First-principles data

PBE+D3(BJ) predicts that Bi1 Sb1 Te3 [R3m] (remark: doubtful: the gap is so narrow that the bands may be crossed or inverted) has a calculated lowest direct bandgap of 0.096 eV.
GGA-PBEsol predicts that K1 La1 O4 Ti1 [P4/nmm] (+2% (001) biaxial strain, out-of-plane dimension fixed) has a strain-induced change in total energy of 7.551 meV atom⁻¹ and a mean in-plane stress (negative in compression) of 4.385 GPa.
PET-OMat-S (machine-learned potential) gives CrCoAs [P4/nmm] an elastic stiffness constant C$_{44}$ of 48.82 GPa.
Experimentally, AgI (P63mc) has a volume of 34.03 Å³/atom (diffraction). GGA-PBEsol gives β-AgI [P63mc] an atomic volume of 33.5 Å³ per atom.